PrSc3(BO3)4 (space group C2/c) | r2SCAN | B_0 158 GPa
Hf3N2 (space group R-3c, no. 167) | r2SCAN | B_0 224 GPa
Sr2PdCuAs4 (space group Amm2) | r2SCAN | B_0 73 GPa
SrLa3Pd8 (space group R3m, no. 160) | r2SCAN | B_0 108 GPa
La6In2CO (space group Fm-3m, no. 225) | r2SCAN | B_0 65 GPa
FeRhTeO6 (space group P42nm) | r²SCAN+U | B_0 218 GPa
Ag2HgSnTeSe3 (space group Cm, no. 8) | r²SCAN+rVV10 | B_0 39 GPa
Ni7Rh (space group Fm-3m, no. 225) | r2SCAN | B_0 220 GPa
Ga4SbAs3 (space group P-43m) | r²SCAN+rVV10 | B_0 69 GPa
CaFeNiAs2 (space group I-4m2) | r2SCAN | B_0 66 GPa
SrSn (space group Pnma, no. 62) | r2SCAN | B_0 36 GPa
SiO2 (space group P21/c) | r2SCAN | B_0 13 GPa [experimental value: SiO2 (rutile type, P42/mnm): bulk modulus 306 GPa (single crystal, Brillouin scattering)]
ScNbC2 (space group R-3m) | r2SCAN | B_0 235 GPa
V2Te2O9 (space group Fdd2, no. 43) | r2SCAN | B_0 40 GPa
ScIn2 (space group I41/amd, no. 141) | r2SCAN | B_0 68 GPa
Ca3CoC4 (space group C2/m) | r2SCAN | B_0 72 GPa